DFT results

r2SCAN+rVV10 gives cesium silver tantalum telluride (Cs₂AgTaTe₄) (#70) a mean atomic volume of 40.2 A^3/atom.
r2SCAN+rVV10 predicts that lutetium indium sulfide (LuInS₂) (#166) has a mean atomic volume of 24.1 A^3/atom.
r²SCAN predicts that Sc₅Th₂Zr₃C₄N₆ (#8) has a mean atomic volume of 13.5 A^3/atom.
r²SCAN gives intermetallic VMo₇PdAu₃ (#12) a mean atomic volume of 15.8 A^3/atom.
r²SCAN predicts that Ga₇MoSi₈O₂₈ (#1) has a mean atomic volume of 10.9 A^3/atom.
r²SCAN gives zirconium manganese tin silicide (Zr₃Mn₃Sn₂Si) (#189) a mean atomic volume of 18.9 A^3/atom.
r²SCAN predicts that hafnium silicide (Hf₅Si₃) (#140) has a mean atomic volume of 18.2 A^3/atom.
r²SCAN predicts that Ni6GaSi (P4/mmm) has a mean atomic volume of 10.7 A^3/atom.
r²SCAN gives W₉Si₁₈H (#119) (spin polarisation off) a mean atomic volume of 13.0 A^3/atom.
r²SCAN gives fluorite-type CoSi2 (Fm-3m) a mean atomic volume of 12.5 A^3/atom. Experimentally, CoSi2 (Fm-3m) has a volume of 12.87 Å³/atom (diffraction).
r2SCAN+rVV10 gives TeO₂ (#206) a mean atomic volume of 15.3 A^3/atom. Experiment gives TeO2 (P41212) a volume of 14.70 Å³/atom (diffraction).
r²SCAN gives Zr4BN (P-4m2) a mean atomic volume of 17.6 A^3/atom.
HSEsol predicts that Mg₄Cd₄Zn₇GeSe₁₆ (#1) has a mean atomic volume of 24.7 A^3/atom.
r²SCAN predicts that Sr₅Ge₂Po₂ (#64) has a mean atomic volume of 34.4 A^3/atom.
r²SCAN predicts that Ba₄Ge₃O₁₀ (#15) has a mean atomic volume of 16.9 A^3/atom.
r²SCAN predicts that ordered Al₂CSe₀.₅S₀.₅ (#82) has a mean atomic volume of 15.8 A^3/atom.